DFT results

Calculations on InMn4NiSe8 (F-43m) with DFT (LDA) yield an average DOS within approximately ±0.4 eV of the Fermi level of 0.577 states/eV per atom, a spin polarization P close to the Fermi level of 24.14 % and a maximum local spin moment of 3.854 Bohr magnetons.
Calculations on Sn5SSe5Te4 (P3m1) (+2% biaxial strain in the (0001) plane, other dimensions held) with rev-vdW-DF2 yield an average DOS within approximately ±0.4 eV of the Fermi level of 0.395 states/eV per atom, an E_strain of 6.637 meV/atom and an average in-plane normal stress (+ tensile, − compressive) of 1.845 GPa.
With DFT-r2SCAN, we obtain for Hf6ZrTiN2 (P4/mmm) (P4/mmm order with 67% unlike pairs) an average DOS within approximately ±0.4 eV of the Fermi level of 0.830 states/eV per atom and a ΔE vs. Fm-3m order of -5.324 meV/atom.
With OFR2, we obtain for NbMo3Se7Te (P3m1) an average DOS within approximately ±0.4 eV of the Fermi level of 0.264 states/eV per atom.
With DFT (LDA), we obtain for CoPdB2 (P2_1/c) (+2% strain applied along the [010] axis) an average DOS within approximately ±0.4 eV of the Fermi level of 0.488 states/eV per atom.
With vdW-DF2, we obtain for MoCo3NiSi7 (Pmm2) an average DOS within approximately ±0.4 eV of the Fermi level of 0.292 states/eV per atom.
Calculations on Tl2PbSe3 (C2/m) with DFT-r2SCAN yield an average DOS within approximately ±0.4 eV of the Fermi level of 0.404 states/eV per atom.
Calculations on C20H20F6O4PS12 (P-1) (at 1 GPa) with r2SCAN+D3(BJ) yield an average DOS within approximately ±0.4 eV of the Fermi level of 0.064 states/eV per atom.
With DFT-r2SCAN, we obtain for CuPtAl12 (R-3) an average DOS within approximately ±0.4 eV of the Fermi level of 0.353 states/eV per atom.
With DFT-HSE06, we obtain for W3Te4 (P6_3/m) an average DOS within approximately ±0.4 eV of the Fermi level of 0.422 states/eV per atom.
Calculations on Sn3CuAg2 (R-3c) with DFT-HSE06 yield an average DOS within approximately ±0.4 eV of the Fermi level of 0.325 states/eV per atom.
Calculations on Sr3Sc2O7 (I4/mmm) (+1.5% (001) biaxial strain) with LAK yield an average DOS within approximately ±0.4 eV of the Fermi level of 0.930 states/eV per atom.
Calculations on Ba2Mg4NiPt (Pm) with HSEsol yield an average DOS within approximately ±0.4 eV of the Fermi level of 0.476 states/eV per atom.
Calculations on Cu6Pd2Sn3Sb (Pmm2) with DFT-HSE06 yield an average DOS within approximately ±0.4 eV of the Fermi level of 0.325 states/eV per atom.
Calculations on Ag2ZnO4 (Fd-3m) with DFT-PBEsol (remark: doubtful: a missing or small moment may come from starting with too little spin, or none) yield an average DOS within approximately ±0.4 eV of the Fermi level of 1.028 states/eV per atom.
Calculations on Y3Rh2ZnAu2 (Ama2) ([100]–[001] shear strain: +1.5%) with BEEF-vdW yield an average DOS within approximately ±0.4 eV of the Fermi level of 0.604 states/eV per atom.
Calculations on Nb5Ge3 (I4/mcm) (at 15 GPa) with BEEF-vdW yield an average DOS within approximately ±0.4 eV of the Fermi level of 0.429 states/eV per atom.
With rVV10+SOC, we obtain for La3Zr3Pd8 (R3) (on the lattice of La3Y3Pd8) an average DOS within approximately ±0.4 eV of the Fermi level of 0.734 states/eV per atom.
Calculations on iron monoxide (I4/mmm) with r2SCAN+SOC (remark: not the ground state) yield an average DOS within approximately ±0.4 eV of the Fermi level of 1.091 states/eV per atom, a maximum local spin moment of 3.637 Bohr magnetons and a maximum absolute site-resolved orbital moment m_orb of 0.073 Bohr magnetons. Experiment gives FeO (Fm-3m) an ordered moment of 4.03 μB (for Fe, for the composition Fe₀.₉₉O, at 8 K, by neutron diffraction, on a powder).
With DFT-PBEsol, we obtain for UPd2Si2 (I4/mmm) (+2.4% biaxial strain in the (001) plane) an average DOS within approximately ±0.4 eV of the Fermi level of 1.574 states/eV per atom, an E_strain of 11.52 meV/atom and an average in-plane normal stress (+ tensile, − compressive) of 4.090 GPa.
With MS-PBEl, we obtain for Hg2Sn2AsSb3 (Amm2) an average DOS within approximately ±0.4 eV of the Fermi level of 0.244 states/eV per atom.
With DFT-r2SCAN, we obtain for ordered Sr0.5Ca1.5IrAgN (Cmmm) an average DOS within approximately ±0.4 eV of the Fermi level of 0.365 states/eV per atom and a ΔE vs. Fmmm order of -9.930 meV/atom.
Calculations on Pd3NiSn2Sb6 (R-3) with AM05 yield an average DOS within approximately ±0.4 eV of the Fermi level of 0.445 states/eV per atom.
Calculations on Sc3RhCo2 (P4/mmm) with DFT-r2SCAN (remark: doubtful: the cells may be in different spin or electronic states, so their differences needn't come from the stated change) yield an average DOS within approximately ±0.4 eV of the Fermi level of 0.450 states/eV per atom.